Simulation summary

Formula & Symmetry & Case & measured & Theory & Remark & Result \\
\hline
MoAl12 & Im-3 & - & a = 7.573 Å (powder diffraction), density 3.28 g/cm³ (pycnometric) & DFT-PBEsol & - & lattice constant a 7.536 Å; ρ 3.257 g cm⁻³; mean nearest-neighbour (NN) spacing 2.713 Å; min. internuclear distance 2.713 Å \\
sodium bismuth titanate & C2/m, no. 12 & - & - & MACE-MPA-0 (machine-learned potential) & - & average volume per atom 15.9 A^3/atom \\
SrBa₂Si₆ (010) & C2/m, no. 12 & film 8.0 angstroms in thickness & - & DFT-PBEsol & - & mean nearest-neighbour (NN) spacing 2.697 Å; z_max − z_min of the slab's atomic positions 6.734 Å; min. internuclear distance 2.347 Å \\
ordered TiSi₀.₅Ge₀.₅ (010) & C2/m, no. 12 & film 9.1 angstroms in thickness & - & DFT-PBEsol & - & work function φ 4.12 eV \\
ordered WSe₁.₇₅S₀.₂₅ & R3m, no. 160 & sheet, layer count 1 & - & HSE06@PBE & doubtful & E_vac − E_CBM 3.15 eV \\
Ti₂NCl (101̄0) & P3̄m1, no. 164 & film 7.9 angstroms in thickness & - & DFT-PBEsol & - & DOS within ~0.2 eV of EF 0.579 states/eV per atom \\
L21 AlNi₂Nb (110) & - & film 6.3 angstroms in thickness & - & DFT-r2SCAN & - & mean nearest-neighbour (NN) spacing 2.494 Å; z_max − z_min of the slab's atomic positions 4.231 Å; min. internuclear distance 2.450 Å \\
BaSrHfTiO6 & Pmmm & - & - & DFT-PBE & - & calculated band gap 2.33 eV \\
ordered Sn₀.₄Ge₀.₆Se₀.₂Te₀.₈ (010) & Cm, no. 8 & film 6.3 angstroms in thickness & - & DFT-r2SCAN & doubtful: the k-mesh, or the interpolation on it, may be too coarse & E_vac − E_CBM 4.17 eV \\
indium phosphide & - & (110) film, ~13 Å thick, outermost P replaced by As & - & DFT-PBE & - & E_vac − E_CBM 4.06 eV \\
ordered AlP₀.₅As₀.₅ & P3m1, no. 156 & Ga_Al (site 3 of 6), substitution level 1/24 & - & DFT-PBE & - & calculated largest eigenvalue gap in the neighborhood of the Fermi level 1.474 eV; calculated HOMO-LUMO energy gap ΔEHL 1.474 eV \\
3R-WS2 & R3m & sheet, 1 layer & - & PET-OMat-S+D3(BJ) (machine-learned potential) & - & E_f -0.86 eV per atom \\
Bi2Se & P-3m1 & Mo substituting for Bi (site 2 of 4), 12.5% Mo & - & PW91 & doubtful & DOS within ~0.4 eV of EF 0.396 states/eV per atom; total spin moment ms of the cell 2.573 μ_B; largest local spin magnetic moment μ_spin 2.214 μ_B \\
ordered HgS₀.₅Te₀.₅ & P4̄m2, no. 115 & neutral V_Hg, (001) biaxial strain ε = -0.5%, 32-atom cell, relative to the pure elements & - & DFT-PBE & - & defect formation energy 1.47 eV \\
trigonal tellurium & P3₁21, no. 152 & neutral Teᵢ, 27 atoms per supercell, pure elements as reference & - & PBE+D3 & doubtful: it includes the strain energy of another functional's geometry & defect formation energy 3.47 eV \\
boron nitride & - & (110) film, ~8 Å thick, outermost B replaced by Al & - & DFT-PBEsol & - & ionisation energy 2.80 eV \\
Y2GaAlN4 & Cm & (010) surface, 7.0 Å film & - & DFT-PBEsol & - & ionisation energy 3.69 eV \\
chalcopyrite zinc tin phosphide (110) & I4̄2d, no. 122 & film 3.9 angstroms in thickness & - & DFT-PBE & doubtful: it includes the strain energy of another functional's geometry & surface energy σ 0.63 J/m2 \\
B4 magnesium sulfide & - & - & MgS (NaCl type, Fm-3m): density 2.66 g/cm³ & DFT-PBEsol & - & lattice constant a 4.026 Å; unit-cell edge length c 6.418 Å; ρ 2.078 g cm⁻³; mean nearest-neighbour (NN) spacing 2.444 Å; mean nearest-neighbour (NN) distance of sulfur for a coordination number of 4 2.446 Å \\
AlInO₃ (101̄0) & P6₃/mmc, no. 194 & film 11.3 angstroms in thickness & - & PBE0@PBE & - & calculated smallest valence-to-conduction band gap at the same k-point 3.763 eV \\
6R-tantalum disulfide & - & sheet, 2-layer slab & - & PBE+D3(BJ) & - & cleaving energy 0.64 J/m2 \\
hexagonal close-packed silver (0001) & - & film 11.8 angstroms in thickness & - & vdW-DF-C09 & - & DOS within ~0.2 eV of EF 0.280 states/eV per atom \\
thallium(I) oxide & - & F_O in a sheet, substitution level 1/12 & - & r2SCAN+D3(BJ) & doubtful & work function φ 3.46 eV \\
BiSeI & Pnma & (010) surface, 8.4 Å film & bulk BiSeI (Pnma): optical gap 1.3 eV (light polarised E parallel to c) & DFT-r2SCAN & - & calculated band gap 2.21 eV \\